Simulation summary

[DFT-HSE06] CdGeSe4Tl2 (space group I-42m), (0 0 1) surface plane, 16.7 Å film: calculated energy band gap = 0.2 eV [experimental value: bulk CdGeSe4Tl2 (I-42m): band gap 1.52 eV (polycrystal, 300 K, optical absorption)]
[optPBE-vdW] PtSe6Sn2 (space group C2/m), 2D slab, 2 layers: calculated energy band gap = 0.9 eV
[DFT-HSE06] KZrTe2 (space group R3m), (11-20) surface, 8.1 Å film: calculated energy band gap = 0.0 eV
[r2SCAN+SOC] AlScZr (space group I4mm): calculated energy band gap = 0.0 eV
[DFT-PBEsol] BaO2 (space group Immm): calculated energy band gap = 1.9 eV
[DFT-r2SCAN] AgAlO2 (space group P63/mmc): calculated energy band gap = 1.9 eV [experimental value: AgAlO2 (Pna21): band gap 2.95 eV (powder)]
[DFT (LDA)] Hf4Se3Te (space group C2): calculated energy band gap = 0.0 eV
[HSE03] GeN4Si2 (space group Pm): calculated energy band gap = 5.0 eV
[BEEF-vdW] HfMn3NbTi (space group I4/mmm): calculated energy band gap = 0.0 eV
[DFT-HSE06] AgCaCuSi2, film, in (100) orientation,, about 8 Å thick: calculated energy band gap = 0.0 eV
[DFT-PBEsol] K2PdTe2 (space group Immm), (1 0 0) surface plane, 8.0 Å film: calculated energy band gap = 0.0 eV
[MS0] Mg5O8Zn3 (space group Pm): calculated energy band gap = 2.7 eV
[DFT (LDA)] Ti6CSb2 (space group Fm-3m), (111) surface, 9.6 Å film: calculated energy band gap = 0.0 eV
[DFT-HSE06] RuSc4Zn (space group P4/mmm), (1 1 0) surface plane, 9.1 Å film: calculated energy band gap = 0.0 eV
[DFT-PBEsol] RhNiSiGe3 (space group Cm): calculated energy band gap = 0.0 eV
[DFT-PBEsol] MgSSe4Zn4 (space group C2) (remark: doubtful: it relaxed to a cell whose proportions differ from the given one's by over 8%): calculated energy band gap = 1.6 eV
[HSEsol] Pt2TiZn2 (space group C2/m), (1 1 0) surface plane, 9.8 Å film: calculated energy band gap = 0.0 eV
[HSE06+D3] 16H polytype of CdI2 (space group P63mc), 2D slab, 2 layers: calculated energy band gap = 3.4 eV [experimental value: bulk CdI2 (phase not stated): band gap 3.5 eV]
[DFT-HSE06] Tl2ReCl6 (space group Fm-3m), (111) surface, 5.6 Å film (remark: not the ground state): calculated energy band gap = 2.7 eV
[WC] AgAl4Co2Cu (space group C222): calculated energy band gap = 0.0 eV
[DFT-r2SCAN] GaInPd4Sr2 (space group C2/c): calculated energy band gap = 0.0 eV
[DFT-HSE06] AlCo5 (space group P-62m), (10-10) surface plane, 14.9 Å film: calculated energy band gap = 0.0 eV
[DFT-PBEsol] CoPt, (001) film, about 7 Å thick, with Ni for the outermost Pt: calculated energy band gap = 0.0 eV
[evGW@r2SCAN] M'-YTaO4 (space group P2/c): calculated energy band gap = 6.5 eV [experimental value: band gap 5.1 eV (powder, absorption edge and luminescence excitation)]
[DFT-PBEsol] Al3As4In (space group P3m1), (11-20) surface plane, 8.2 Å film: calculated energy band gap = 1.5 eV
[HISS] Br6Cu2Sn (space group R-3): calculated energy band gap = 2.1 eV
[HISS] BaMo3Se3 (space group P63/m): calculated energy band gap = 0.0 eV
[DFT-HSE06] GaNiTa, film, in (110) orientation,, about 12 Å thick, with Al for the outermost Ga: calculated energy band gap = 0.0 eV
[DFT-PBEsol] rocksalt AgF, (0 0 1) surface plane, 4.9 Å film: calculated energy band gap = 0.2 eV [experimental value: bulk AgF (rocksalt, Fm-3m): band gap 2.8 eV (indirect)]
[DFT (LDA)] LaPd2Zn2 (space group Fmmm): calculated energy band gap = 0.0 eV
[HISS] O2Sr (space group C2/c), (0 1 0) surface plane, 5.7 Å film: calculated energy band gap = 3.1 eV
[PBEsol+DMFT] Fe2S2Tl (space group I4/mmm): calculated energy band gap = 0.0 eV